First-principles data

[r2SCAN+rVV10] monoclinic Bi₈Al₁₅RhAs₈ [#5]: rigidity modulus = 31 GPa, Young's modulus E = 79 GPa
[r2SCAN] Mn2Pd7Sn3 [I4/mmm], (100) surface: E_surf = 1.2 J/m²
[r2SCAN+rVV10] monoclinic ZnTl₂Te₂ [#15]: D_calc = 7.52 g/cm³, cohesive energy per atom = 2.65 eV atom⁻¹
[r2SCAN] hexagonal AlMg₃Sr₂ [#194]: total magnetic moment per atom = 0.0 μB per atom
[r2SCAN] orthorhombic GaTi₂Ge₃ [#38]: rigidity modulus = 86 GPa, Young's modulus E = 209 GPa
[r2SCAN] monoclinic Ga₄Ge₂O₉HF₃ [#7]: D_calc = 5.27 g/cm³, decomposition energy (negative if stable) = 3 meV per atom, cohesive energy per atom = 4.74 eV atom⁻¹
[r2SCAN] cubic Zn₃Ti₃C [#227], (331) surface plane: E_surf = 2.2 J/m²
[r2SCAN] hexagonal In₃Pt₂Tb₃ [#189]: E_form = -1.0 eV atom⁻¹
[r2SCAN] triclinic CrAg₂F₈ [#2]: E_form = -1.9 eV atom⁻¹
[r2SCAN+rVV10] tetragonal Be₇Cd₃₂AgTe₄₀ [#82]: mean atomic volume = 32 Å^3/atom
[r2SCAN] hexagonal Hf₃N [#194]: total magnetic moment per atom = 0.0 μB per atom
[r2SCAN] TmAuAl2 [Cmcm]: K0 = 109 GPa
[HSE06] monoclinic GaMgAgSe₃ [#8]: lowest energy change on exchanging the positions of two dissimilar atoms = 0.13 eV
[optB86b-vdW] LaSbOSe2 [P21/m]: D_calc = 5.92 g/cm³, decomposition energy (negative if stable) = -13 meV per atom
[r2SCAN] spinel magnesium thiochromite: lowest energy change on exchanging the positions of two dissimilar atoms = 1.59 eV
[r2SCAN] hexagonal lithium cadmium borate [#174]: mean atomic volume = 11 Å^3/atom [measured: volume = 10.83 Å³/atom (diffraction)]